First-principles data

tin germanide (SnGe) [P3m1], at 4.5 gigapascals
functional: r²SCAN
average volume per atom: 27 Å³ per atom

Al3GaS2Te4 [P1]
functional: GGA-PBEsol
average volume per atom: 28 Å³ per atom

cesium lithium gallium fluoride (Cs2LiGaF6) [Fm-3m]
functional: rev-vdW-DF2
average volume per atom: 16 Å³ per atom
lab value: Cs2LiGaF6 (P-3m1): volume 17.20 Å³/atom (diffraction)

BaZnGa3 intermetallic [I4mm]
functional: HSE
average volume per atom: 22 Å³ per atom

CsScHgBr6 [P312], at 1 GPa
functional: rMS-RPBEl
average volume per atom: 40 Å³ per atom

tungsten aluminum oxide (WAlO4) [C2/m], (010)-plane biaxial strain: -0.5%
functional: GGA-PBEsol
average volume per atom: 10 Å³ per atom
lab value: unstrained WAlO4 (C2/m): volume 9.78 Å³/atom (diffraction)

zincblende cobalt mononitride, at 9 gigapascals
functional: HISS
average volume per atom: 9 Å³ per atom

BaVN2 [P4/nmm]
functional: SevenNet-0 (machine-learned potential)
average volume per atom: 16 Å³ per atom

Au2Ag8InSb [C2/m], at 10 GPa
functional: r²SCAN
average volume per atom: 17 Å³ per atom

molybdenum iridium germanide (MoIrGe) [F-43m]
functional: GGA-PBEsol
average volume per atom: 17 Å³ per atom

FeIr2Al3 intermetallic [P4/mmm]
functional: HISS
average volume per atom: 12 Å³ per atom

In3P2Sb [I-4m2], at 2 gigapascals
functional: r²SCAN
average volume per atom: 28 Å³ per atom

β-Zn2P2O7 [C2/m]
functional: optB88-vdW+U
average volume per atom: 11 Å³ per atom
lab value: Zn2P2O7 (C2/c): volume 10.96 Å³/atom (diffraction)

Ca2PbCl6 [C2/m]
functional: r2SCAN+rVV10
average volume per atom: 27 Å³ per atom

Ba2In2O5 (barium indium oxide) [P4/mmm]
functional: GGA-PBEsol
average volume per atom: 16 Å³ per atom
lab value: Ba2In2O5 (Ima2): volume 16.97 Å³/atom (diffraction)

Ta2Nb3V intermetallic [R-3m]
functional: GGA-PBEsol
average volume per atom: 17 Å³ per atom

beryllium zinc telluride (BeZn3Te4) [P-43m], (111)-plane biaxial strain: +1.5%
functional: GGA-PBEsol
average volume per atom: 27 Å³ per atom

Hf3Ge3N8 [R-3m]
functional: SevenNet-0 (machine-learned potential)
average volume per atom: 12 Å³ per atom

V4TeSe [Imma]
functional: r2SCAN+rVV10
average volume per atom: 17 Å³ per atom

magnesium mercury zinc selenide (MgHgZnSe3) [Pmm2]
functional: r²SCAN
average volume per atom: 26 Å³ per atom

CdSb2PbO6 [R3]
functional: HSE
average volume per atom: 17 Å³ per atom

K2PtF4Cl2 [I4/mmm]
functional: DFT-LDA
average volume per atom: 17 Å³ per atom

α-selenious anhydride
functional: CHGNet 0.3.0+D3(BJ) (machine-learned potential)
average volume per atom: 15 Å³ per atom
lab value: volume 14.58 Å³/atom (139 K, diffraction)

rhodium gallium sulfide (RhGaS) [Pmn21], uniaxially strained by +2% along [010]
functional: HISS
average volume per atom: 16 Å³ per atom

Sn2PbC [I-42d]
functional: SG4
average volume per atom: 24 Å³ per atom

α-copper(I) gallium oxide, at 5 gigapascals
functional: GGA-PBEsol
average volume per atom: 11 Å³ per atom
lab value: CuGaO2 (R-3m) at ambient pressure: volume 11.32 Å³/atom (diffraction)

NiRh2Ga3 [P4/mmm]
functional: rSCAN
average volume per atom: 13 Å³ per atom

ZnGaAlS2O2 [C2], (001)-plane biaxial strain: +1%
functional: HSE
average volume per atom: 17 Å³ per atom

TiRhCu intermetallic [C2/c], (010)-plane biaxial strain: +3%
functional: HSE
average volume per atom: 14 Å³ per atom

Ba4Cu [Pm-3m]
functional: WC
average volume per atom: 50 Å³ per atom

RbCsHgTe [F-43m]
functional: rMS-RPBEl
average volume per atom: 48 Å³ per atom

CdBiS2Br [C2/m]
functional: DFT-LDA
average volume per atom: 24 Å³ per atom
lab value: volume 24.94 Å³/atom (293 K, diffraction)